Q: What does PBE give for PbSi5C5Sn in P3m1 (with the lattice vectors of GeSi5C5Sn)?
A: The calculated energy band gap is 0.00 eV.

Task: estimate the PET-OMat-S (machine-learned potential) result for β-copper(I) chloride.
Answer: frequency of the lowest Γ-point optical mode (negative values denote imaginary frequencies) 34.25 cm^-1

Task: estimate the PBE result for Hf3GeO8 in P-43m (biaxially strained by +1% in the (111) plane).
Answer: volume per atom 10.9 Å³/atom

Task: estimate the r2SCAN result for 10H-ZnS in P63mc (-1.6% biaxial strain in the (0001) plane).
Answer: unit-cell edge length a 3.748 angstrom, c-axis length 31.43 angstrom, density 4.232 g/cm3, average nearest-neighbour interatomic distance 2.313 angstrom, shortest S nearest-neighbour distance 2.312 angstrom and longest S–X distance (X = first-shell neighbor) 2.330 angstrom
As measured, unstrained ZnS (phase not stated) has a density of 4.1 g/cm³ (Ag-activated, small amount). As measured, unstrained ZnS (wurtzite 10H, P63mc) has a = 3.824, c = 31.2 Å.

Q: What does LDA give for Mo2Pt4NiSi5 in Pm (-2% uniaxial strain along [001])?
A: The calculated energy band gap is 0.00 eV.

Q: What does B3LYP give for GaAl2N3 in Cm?
A: The calculated min. direct gap is 4.975 eV.
Experiment gives GaAl2N3 (alloy, P63mc) a band gap of 4.87 eV (film, optical transmittance and reflectance).

Q: What does LDA give for La2TiScO6 in P4/mmm?
A: The density is 6.350 g/cm3, the average nearest-neighbour interatomic distance is 2.115 angstrom, the unit-cell edge length a is 3.936 angstrom, the c-axis length is 7.876 angstrom and the average distance from the Sc site to its 6 nearest neighbors is 1.986 angstrom.

Task: estimate the PBEsol result for rutile-type tungsten dioxide (remark: without LO-TO splitting).
Answer: highest Γ-point phonon frequency 735 cm^-1

Q: What does LDA give for ordered MnSe0.25Te0.75 in P4mm (remark: not the ground state)?
A: The magnetic moment is 0.72 μB per atom.

Task: estimate the MACE-MPA-0+D3(BJ) (machine-learned potential) result for In4NP3 in R3m (uniaxially strained by -2% along [1-100]).
Answer: volume per atom 22.9 Å³/atom

Q: What does HSE06@PBE give for Rb4GeS4 in P-43m (biaxially strained by -3% in the (001) plane)?
A: The calculated min. direct gap is 3.518 eV.

Q: What does r2SCAN give for Nb6BC3 in Amm2?
A: The volume per atom is 12.2 Å³/atom.

Task: estimate the PBE+D3(BJ) result for 1T-hafnium disulfide in P-3m1 (uniaxially strained by +2% along [11-20]).
Answer: unit-cell edge length a 3.606 angstrom, c-axis length 5.737 angstrom, density 6.163 g/cm3, average nearest-neighbour interatomic distance 2.531 angstrom, shortest S nearest-neighbour distance 2.531 angstrom and longest S–X distance (X = first-shell neighbor) 2.548 angstrom
Experimentally, unstrained HfS2 (CdI2 type, P-3m1) has a = 3.635 Å. Experimentally, unstrained HfS2 (hexagonal, P-3m1) has a density of 6.03 g/cm³ (theoretical density).

Task: estimate the GW (G0W0@PBE) result for TlCl (thallium chloride) in Fm-3m.
Answer: calculated energy band gap 3.94 eV
In experiments on TlCl (Pm-3m), the band gap is 3.22 eV (indirect).

Task: estimate the PBEsol result for B3P2As in Imm2 (remark: without LO-TO splitting).
Answer: highest Γ-point phonon frequency 801 cm^-1

Q: What does r2SCAN give for ordered Ru2Ge0.5Si0.5 in P-6m2 (with the lattice vectors of Ni4GeSi)?
A: The mean density of states in a window of roughly ±0.2 eV centred on EF is 1.000 states/eV per atom.